Calculated properties

Within rVV10, ordered InTe0.5Se0.25S0.25 (space group R3m) is found to have a C44 of 10.64 GPa and a ν_H of 0.292. WCo2Al3 (space group P4/mmm) was studied in SevenNet-0 (machine-learned potential) (remark: doubtful: it relaxed to a cell whose proportions differ from the given one's by over 8%), where its C44 equals 97.51 GPa, its ν_H equals 0.375, its polycrystalline P-wave velocity equals 5.890 km s⁻¹, its shear sound speed (polycrystalline) equals 2.631 km s⁻¹ and its Θ_D (elastic) equals 376.0 K. Within PET-MAD-S 1.6+D3(BJ) (machine-learned potential), ZrSnS2Se2 (space group P3m1) (under biaxial strain of -2.4% in the (0001) plane) is found to have an E(ε) − E(0) of 12.94 meV per atom and a ⟨σ_∥⟩ (tension positive) of -3.705 GPa. Sr2Bi2O2Se3 (space group C2/m) (under biaxial strain of +3% in the (001) plane) was studied in r²SCAN, where its computed bandgap energy equals 1.41 eV. Within vdW-DF-cx, TiW4 (space group I4/m) is found to have a density of states N(E) averaged over approximately E_F ± 0.2 eV of 0.548 states/eV per atom. Within N12, BaIrAlO6 (space group P-31m) is found to have a density of states N(E) averaged over approximately E_F ± 0.4 eV of 0.760 states/eV per atom, a spin polarization around the Fermi energy of -0.50 %, a largest local magnetic moment (spin contribution) of 0.117 Bohr magnetons and an energy relative to the ordered P312 structure of 197.6 meV per atom. Co4PdRu3 (space group P-6m2) was studied in OFR2 (remark: not the ground state), where its formation enthalpy equals 0.19 eV/atom. Within r2SCANh, SrGaAlSe4 (space group P4/nbm) is found to have a computed bandgap energy of 2.85 eV. Within r²SCAN, NaPdAu3C6N6 (space group P312) (at 4 GPa) (remark: doubtful: the average over energy may be far from the value at the Fermi level itself, and can even change the other way) is found to have a density of states N(E) averaged over approximately E_F ± 0.4 eV of 0.331 states/eV per atom. Rb2CaMgSb2 (space group P-4m2) (+1% strain along the [001] axis, no transverse cell relaxation) was studied in HSE, where its computed bandgap energy equals 1.73 eV. Zr5Al2Si3 (space group R-3m) was studied in GGA-PBEsol, where its average volume per atom equals 20.3 Å3/atom. Within DFT-LDA, S8O (cyclooctasulfur monoxide) (space group Pca2_1) (under 6 GPa pressure) is found to have a computed lowest direct band-gap energy E_dir of 1.801 eV. LaF3 (lanthanum trifluoride) (space group P6_3/m) was studied in GGA-PBEsol, where its K_0 equals 54 GPa. In experiments on LaF3 (tysonite, P-3c1), the bulk modulus is 104.9 GPa. Ta7Pt (space group I4/mmm) was studied in SOGGA11, where its density of states N(E) averaged over approximately E_F ± 0.2 eV equals 0.708 states/eV per atom. Within GW (G0W0@r2SCAN), Pb3CdS2Se2 (space group R3m) (-2.25% biaxial strain in the (11-20) plane, other dimensions held) is found to have a computed bandgap energy of 0.91 eV. Cd2Hg2Se3Te (space group R3m) was studied in PET-OMat-S (machine-learned potential), where its K_0 equals 40 GPa. Within SevenNet-l3i5 (machine-learned potential), Sr2Zn2As3 (space group C2/m) is found to have an average volume per atom of 24.6 Å3/atom. When it is measured, the volume is 23.86 Å³/atom (173 K, diffraction). GeSe2 (germanium diselenide) (space group I-42d) was studied in TASK, where its electron effective mass equals 0.80 mₑ. CoCu (space group Pm-3m) was studied in MEAM (force field), where its K_0 equals 156 GPa. Within HSE, ZrSn2PtS8 (space group P3m1) (+3% strain along the [1-100] axis, no transverse cell relaxation) is found to have a computed lowest direct band-gap energy E_dir of 1.989 eV. TiMnIr6 (space group P-6m2) was studied in GGA-PBEsol (remark: without LO-TO splitting), where its highest Γ-point phonon frequency equals 276 cm^-1. Within SevenNet-l3i5 (machine-learned potential), ordered Al0.25In0.5Ga0.25P0.75Sb0.25 (space group Pm) (under biaxial strain of -0.8% in the (001) plane) is found to have an average volume per atom of 25.4 Å3/atom. Within r²SCAN, SiO2 (silicon dioxide) (space group P6_322) (under uniaxial strain of -2% in the [1-100] direction) is found to have an E(ε) − E(0) of 1.776 meV per atom and a σ (uniaxial, tension positive) of -1.390 GPa. InGa2AlSb4 (space group P-42m) was studied in r²SCAN, where its C13 equals 37.58 GPa, its C33 equals 81.40 GPa, its C44 equals 37.33 GPa, its ν_H equals 0.258, its Vickers hardness (empirical model) equals 4.495 GPa and its polycrystalline P-wave velocity equals 4.183 km s⁻¹.